NaIn5Te8 in I-4m2 | DFT-HSE06 | theoretical E_g (direct): 0.83 eV
KNaAu2O4 in C2/m | DFT-HSE06 | theoretical E_g (direct): 3.40 eV
Lu₂W₃O₁₂ in Pm, monoclinic | DFT-HSE06 | theoretical E_g (direct): 5.96 eV
Hg₂Zn₃Se₅ in P2₁, monoclinic | DFT-HSE06 | theoretical E_g (direct): 1.32 eV
LiGa₃SnP₄ in R3m, rhombohedral | DFT-HSE06 | theoretical E_g (direct): 2.55 eV
Be₃SiAs₂Te₂ in P4̄m2, tetragonal | DFT-HSE06 | theoretical E_g (direct): 1.49 eV
NaBiTi₂O₆ in R3, rhombohedral | r²SCANh | theoretical E_g (direct): 4.05 eV | theoretical E_g^SOC: 3.69 eV | calculated density: 6.04 g/cm^3 | energy relative to competing phases: 13 meV/atom [measured: Bi0.5Na0.5TiO3 (rhombohedral perovskite, R3c): band gap 3.3 eV; Na0.5Bi0.5TiO3 (alloy, R3c): optical gap 3.03 eV (ceramic, UV-visible); Na0.5Bi0.5TiO3 (alloy, rhombohedral perovskite, R3c): density 6.01 g/cm³ (ceramic, X-ray density, powder XRD Rietveld)]
Tl₂Hg₄AlCl₉ in P1, triclinic | HSEsol | theoretical E_g (direct): 4.24 eV | theoretical E_g^SOC: 3.92 eV | calculated density: 5.17 g/cm^3 | energy relative to competing phases: 33 meV/atom
SiOSe in I212121 | r²SCAN+rVV10 | theoretical E_g (direct): 3.26 eV
AgSi2As3 in Cmc21 | HSEsol | theoretical E_g (direct): 1.61 eV | theoretical E_g^SOC: 1.25 eV | calculated density: 4.96 g/cm^3 | energy relative to competing phases: 51 meV/atom
BaKrF₈ in P422, tetragonal | DFT-HSE06 | theoretical E_g (direct): 3.10 eV | theoretical E_g^SOC: 2.94 eV
K₂NiF₆ in R3̄m, rhombohedral | DFT-HSE06 | theoretical E_g (direct): 4.33 eV